| Compound | Space group | System | Functional | Remark | Result | measured |
|---|---|---|---|---|---|---|
| tetragonal Ba<sub>2</sub>ZrSnO<sub>6</sub> | P4/mmm | P4/mmm configuration, 33% heteroatomic pairs | HSE03 | - | computed energy gap 3.32 eV | BaZr0.5Sn0.5O3 (alloy, Pm-3m): band gap 4.2 eV (UV-vis diffuse reflectance at room temperature) |
| cubic indium nitride | - | (111) plane strained biaxially by +3% | PBE | without LO-TO splitting | highest phonon wavenumber at q = 0 (without LO–TO splitting) 422 cm⁻¹ | InN (F-43m): highest zone-centre phonon 457 cm⁻¹ (film, Raman scattering) |
| rhombohedral ZnCdGaAl<sub>3</sub>O<sub>8</sub> | R3m | (0001) plane strained biaxially by +0.75% | r2SCAN | - | harmonic mean of the directional hole effective masses 1.680 mₑ | - |
| cubic Ru<sub>3</sub>Al | Fm-3m | - | MACE-MPA-0 (machine-learned potential) | - | wavenumber of the lowest-lying optical phonon at the Brillouin zone centre (negative if imaginary) 73.33 cm⁻¹ | - |
| brownmillerite Sr<sub>2</sub>In<sub>2</sub>O<sub>5</sub> | Ima2 | -3% uniaxial deformation along [001] | PBE | - | computed direct band gap 0.872 eV | - |
| NbNiAl2 | I-4m2 | - | MACE-MPA-0 (machine-learned potential) | - | wavenumber of the lowest-lying optical phonon at the Brillouin zone centre (negative if imaginary) 123.2 cm⁻¹ | - |
| cubic PbTiO3 | Pm-3m | at 8 GPa | PBEsol | without LO-TO splitting | highest phonon wavenumber at q = 0 (without LO–TO splitting) 544 cm⁻¹ | PbTiO3 (tetragonal perovskite, P4mm) at ambient pressure: highest zone-centre phonon 626.8 cm⁻¹ (ceramic, 300 K, unpolarised Raman) |
| rhombohedral Mo<sub>3</sub>TaCo<sub>12</sub> | R-3m | - | LDA | - | V/N 10.9 Å^3/atom | - |
| hexagonal Ni<sub>6</sub>GeSi<sub>2</sub> | P-62m | - | PBEsol | - | density of states within about 0.2 eV of the Fermi energy 0.365 states/eV per atom | - |
| monoclinic Ge<sub>3</sub>Si<sub>3</sub>N<sub>8</sub> | Pm | -1% uniaxial deformation along [001] | PBE | - | electron band mass 0.36 mₑ | - |
| trigonal TiMo<sub>2</sub>N<sub>3</sub> | P-3m1 | - | LDA | doubtful: it includes the strain energy of another functional's geometry | E<sub>f</sub> -1.21 eV atom⁻¹ | - |
| LuFeIn3 | P4/mmm | - | PBE | - | highest spin moment of any atom 2.290 Bohr magnetons | - |
| HfSiC2 | P3m1 | - | rSCAN | doubtful: it includes the strain energy of another functional's geometry | E<sub>f</sub> -0.19 eV atom⁻¹ | - |
| orthorhombic TaSnS<sub>4</sub> | Cmmm | - | MACE-MPA-0 (machine-learned potential) | - | E<sub>f</sub> -0.57 eV atom⁻¹ | - |
| tetragonal BaMnSb<sub>2</sub> | I4/mmm | - | PBE | - | V/N 30.7 Å^3/atom | volume 31.22 Å³/atom (diffraction) |
| trigonal SnGe<sub>2</sub>S<sub>3</sub> | P-3m1 | - | SevenNet-l3i5 (machine-learned potential) | - | E<sub>f</sub> -0.26 eV atom⁻¹ | - |